## Mg4Ni5Sb4 (space group R3m)
r2SCAN meta-GGA results
crystallographic density D_x: 6.57 g/cm^3
energy relative to the most stable decomposition products: 30 meV per atom
cohesive energy E_c: 3.47 eV per atom
density of states at the Fermi energy: 0.45 per eV per atom

## SrCu2GeS4 (space group I-42m)
r2SCAN meta-GGA results
volume per atom: 20 Å³ per atom
measured: SrCu2GeS4 (P32): volume = 20.81 Å³/atom (diffraction)

## α-NaFeO2-type SrHfN2
r2SCAN meta-GGA results
ΔE_f: -1.6 eV per atom

## NbGe (space group P213)
r2SCAN meta-GGA results
mean energy for a set of vacant lattice sites: 2.62 eV

## Th3AsTe3 (space group P21/m)
r2SCAN+rVV10 results
crystallographic density D_x: 8.25 g/cm^3
energy relative to the most stable decomposition products: 43 meV per atom
cohesive energy E_c: 5.66 eV per atom
density of states at the Fermi energy: 0.59 per eV per atom

## CaZn2P2 (space group P-3m1)
r2SCAN meta-GGA results
ΔE_f: -0.8 eV per atom

## Ta4GaC3 (space group P63/mmc), no spin
r2SCAN meta-GGA results
crystallographic density D_x: 13.58 g/cm^3
cohesive energy E_c: 7.85 eV per atom
density of states at the Fermi energy: 0.302 per eV per atom

## Ti5Nb3 (011) surface (space group Pmm2)
the study of adsorption in HSE06 (starting from r2SCAN's structures) results
remark: on one of two sides that nearly tie
H adsorption energy (HSE06): -1.077 eV

## RuAsSe (100) surface (space group P21/c)
r2SCAN meta-GGA results
γ_surf: 1.0 J m⁻²

## KHTeOF4 (10-3) surface (space group P21)
r2SCAN+rVV10 results
remark: perhaps lowered by a distortion
γ_surf: 0.2 J m⁻²

## Be35NbO36 (space group P1)
HSE06 hybrid DFT results
calculated band gap: 1.9 eV

## Li6Nb2O7 (space group P-1)
HSE06 hybrid DFT results
calculated smallest direct gap: 1.45 eV
calculated band-gap energy (incl. SOC): 1.29 eV

## NdGaTe2 (space group Pmc21)
r2SCAN+rVV10 results
crystallographic density D_x: 6.51 g/cm^3
energy relative to the most stable decomposition products: 64 meV per atom
density of states at the Fermi energy: 0.15 per eV per atom

## Ca3Ni2Al9 (001) surface (space group Immm), no spin
r2SCAN+rVV10 results
WF: 3.3 eV

## Cu17Ag23 (space group P1)
r2SCAN meta-GGA results
bulk elastic modulus: 121 GPa

## CrSi15N32 (space group R-3)
HSE06 hybrid DFT results
calculated band gap: 1.4 eV

## BaNi12B6 (space group R-3m)
r2SCAN meta-GGA results
net spin moment: 0.0 μB per atom

## β′-MoO3 (001) surface (space group P21/c)
r2SCAN+U+rVV10 results
ionisation energy: 8.0 eV
measured: MoO3 (Pnma): ionisation energy = 9.5 eV

## Ag2CdGeTeS3 (space group Cm)
HSE06 hybrid DFT results
calculated band gap: 1.1 eV

## CoRu7 (space group P-6m2)
r2SCAN meta-GGA results
crystallographic density D_x: 12.07 g/cm^3
energy relative to the most stable decomposition products: 77 meV per atom
cohesive energy E_c: 6.02 eV per atom
density of states at the Fermi energy: 0.98 per eV per atom

## NiMnV4O12 (001) surface (space group P-1)
r2SCAN+U results
ionisation energy: 6.1 eV

## Zr3SnO8 (-111) surface (space group P1)
r2SCAN meta-GGA results
γ_surf: 1.3 J m⁻²

## BaYCuTe3 (space group Cmcm), face: (0 1 1)
a search for surface states (r2SCAN+rVV10) results
calculated surface bandgap E_g: 0.52 eV

## rock salt LaP (100) surface
r2SCAN+rVV10 results
γ_surf: 0.8 J m⁻²